Sc2InAlN4 (No. 12), (010) slab, t_film = 6.4 Å by PBE -> surface energy σ 1.96 J m-2
orthorhombic PtSi by SCAN -> DOS within ~0.4 eV of E_F 0.235 states/eV per atom
CoPtNi (P3m1), neutral Co-on-Ni antisite, 27-atom cell by r2SCAN -> DOS within ~0.4 eV of E_F 0.981 states/eV per atom, DOS spin polarization near E_F -66.20 %, total spin moment per cell 28.27 μB, highest spin moment of any atom 2.166 μB
In4AlGaP4As2 (No. 3), tin substitutional on arsenic, 1-in-4 replacement by PBEsol (remark: doubtful) -> total spin moment per cell 0.281 μB, highest spin moment of any atom 0.066 μB
monoclinic AlGaO3, (100) slab, t_film = 11.8 Å by PBE -> electron affinity 3.80 eV
chlorargyrite (AgCl), (001) slab, t_film = 14.0 Å by HSE06@PBE -> calculated smallest valence-to-conduction band gap at the same k-point 3.830 eV [expt.: bulk AgCl (Fm-3m): smallest direct gap 5.1 eV (roughly, at an unstated temperature, from the absorption edge)]
B2NP (No. 156), (11-20) slab, t_film = 4.3 Å by PBEsol -> average distance from each atom to its closest neighbor 1.596 Å, slab thickness between the outermost nuclei 3.525 Å, minimum distance between any two atoms 1.435 Å
YIn3, slab cut parallel to the (111) plane, approx. thickness 11 Å, Tl instead of the outermost In by PBE -> average distance from each atom to its closest neighbor 3.228 Å, vertical height h between the lowest and highest atoms 8.620 Å, distance from a substituted site to the nearest host atom in the film 3.311 Å
α-Zn3P2 (No. 137), carbon substitutional on phosphorus (site 3 of 3), 1-in-16 replacement by PBEsol -> lattice parameter a 7.887 Å, unit-cell parameter c 11.16 Å, average distance from the dopant site to its 6 nearest neighbors 2.111 Å, per-atom volume change ΔV/V_0 -2.995 %
In3PAsSb (No. 156), (11-20) slab, t_film = 8.7 Å by PBE -> valence band maximum below the vacuum level 4.76 eV
TaVMo8Ge3Si3 (No. 5) by PET-OMat-S (machine-learned potential) -> ΔH_f -0.29 eV atom⁻¹
TiTaO4 (No. 65), (010) slab, t_film = 10.1 Å by PBEsol -> work function Φ 4.20 eV
BiSbTe3 (No. 160), ultrathin sheet, 1L nanosheet by PBE0@PBE -> calculated smallest valence-to-conduction band gap at the same k-point 1.942 eV
KCdSb (No. 129), (100) slab, t_film = 4.8 Å by RPBE -> electron affinity 1.91 eV
ordered PbSe0.25S0.75 (No. 221) by PBE -> lattice parameter a 6.068 Å
AgGaO2 (P3m1) by revPBE (remark: doubtful) -> DOS within ~0.2 eV of E_F 0.192 states/eV per atom